tetragonal MgHgSe$_{2}$ (#122), (110) face, 4.2-Å-thick slab | HSE12 | ionisation energy: 6.59 eV
CuIn2PSe2 (I-4m2), (100) surface, 8.2 Å film | LDA | ionisation energy: 4.92 eV
orthorhombic SrPbZr$_{2}$Se$_{6}$ (#31) | SevenNet-l3i5 (machine-learned potential) (remark: doubtful: the cell and its end members may not have kept one structure) | energy relative to the composition-weighted average of SrZrSe$_{3}$ and PbZrSe$_{3}$ in their Pnma forms: 16.80 meV atom⁻¹
Sr2Ag2In (C2/c), (010) surface, 12.2 Å film | rev-vdW-DF2 | D(E) averaged from about 0.2 eV below to about 0.2 eV above E$_{F}$: 0.722 states/eV per atom
tetragonal HfTaSi (#139), (001) face, 21.7-Å-thick slab | vdW-DF-cx | D(E) averaged from about 0.2 eV below to about 0.2 eV above E$_{F}$: 0.576 states/eV per atom
HfTaTeSSe2 (C2/m) | HSE06+D3(BJ) (remark: doubtful: it includes the strain energy of another functional's geometry) | energy relative to the composition-weighted average of HfTaS$_{2}$Se$_{2}$ and HfTaTe$_{2}$Se$_{2}$ in their P2/m forms: 12.07 meV atom⁻¹
zinc blende aluminum arsenide (#216), Sn$_{\mathrm{Al}}$ defect, 25% Sn-doped | PBEsol | theoretical widest band gap in the vicinity of the Fermi level: 0.470 eV | theoretical gap between the highest occupied and lowest unoccupied levels: 0.000 eV; vs measured: undoped AlAs (F-43m): band gap 2.16 eV
PdAuCuSn2, (11-20) film, about 9 Å thick (on the ordered crystal's own axes), with Bi for the outermost Sn | HSEsol | theoretical VBM–CBM gap: 0.00 eV